Compound, Space group, System, Functional, Result, observed
SnNi₄Y, "Cmmm, orthorhombic", -, rVV10, D(E) averaged from about 0.4 eV below to about 0.4 eV above EF 0.861 states/eV per atom, -
YFI2, P63/mmc, -, vdW-DF3-opt1, effective mass of electrons 0.71 m_e, -
GaIn₃P₂Sb₂, "C2/m, monoclinic", -, PET-OMat-S (machine-learned potential), enthalpy of formation 0.1 eV/atom, -
MgPb₂I₆, "P3̄1m, trigonal", -, rVV10, frequency of the lowest Γ-point optical mode (negative values denote imaginary frequencies) 14.27 cm⁻¹, -
InKCl₂, "R3̄m, rhombohedral", -, PET-OMat-S (machine-learned potential), enthalpy of formation -1.4 eV/atom, -
ScSb, P63/mmc, at 2 GPa, DFT-r2SCAN, computed bandgap 0.0 eV, -
CoGa2Se4, I-42m, -1.5% biaxial strain in the (001) plane, HISS, mean atomic volume 23 Å³ per atom, -
Bi2Te3-type indium(III) telluride, "R3̄m, rhombohedral", +2.4% uniaxial strain along [0001], HSEsol, D(E) averaged from about 0.2 eV below to about 0.2 eV above EF 0.232 states/eV per atom, -
AgAu5Cd2, I4/mmm, -, DFT-PBEsol, D(E) averaged from about 0.2 eV below to about 0.2 eV above EF 0.297 states/eV per atom, -
yttrium niobate, "P2/c, monoclinic", -, DFT-PBEsol, computed smallest valence-to-conduction band gap at the same k-point 3.734 eV, YNbO4 (C2/c): band gap = 4.4 eV (transmittance)
BiSnIn, "F4̄3m, cubic", on the lattice of AgSnBi, OFR2, D(E) averaged from about 0.2 eV below to about 0.2 eV above EF 0.562 states/eV per atom; avg. Fermi velocity vF 11.41 10⁵ m/s, -
Sn₄Cs₄BrCl₁₁, "Pm, monoclinic", -, DFT-r2SCAN, mean shortest distance from Br to any other atom 3.017 Å; mean shortest distance from Cl to any other atom 2.735 Å, -